DFT results

Task: estimate the HSE06 hybrid DFT result for orthorhombic Mg3 Mo1 N4 in Pmn2₁ (+1.5% (010) biaxial strain, out-of-plane dimension fixed).
Answer: calculated lowest direct bandgap 4.362 eV, E_strain 4.781 meV per atom and average in-plane stress (tensile positive) 4.110 GPa

Task: estimate the r2SCAN meta-GGA result for orthorhombic Nb1 O4 V1 in Cmmm.
Answer: net magnetic moment μ 0.33 μB per atom

Task: estimate the DFT (PBEsol) result for CaGdPTe in R3m.
Answer: net magnetic moment μ 1.75 μB per atom

Q: What does WC give for Ir2ZnAl in Fm-3m (remark: doubtful)?
A: The density of states N(E) averaged over approximately E_F ± 0.4 eV is 0.276 states/eV per atom.

Task: estimate the TM result for A15 V₃Sn.
Answer: volume 14.9 Å³ per atom
When it is measured, the volume is 15.35 Å³/atom (diffraction).

Q: What does HSE06 hybrid DFT give for monoclinic K4 Ni1 Pd1 S4 in C2/m (-3.6% biaxial strain parallel to (001))?
A: The calculated bandgap energy is 2.13 eV.

Task: estimate the r2SCAN meta-GGA result for monoclinic C3 La2 V2 in C2/m.
Answer: calculated density 6.165 g cm⁻³, mean nearest-neighbour distance 2.168 Å, unit-cell edge length a 10.69 Å, lattice constant b 3.660 Å, unit cell dimension c 5.930 Å and interaxial angle β in the conventional cell 105.2 deg

Task: estimate the DFT-LDA result for antifluorite Rb₂O (at p = 1 GPa).
Answer: calculated bandgap energy 1.35 eV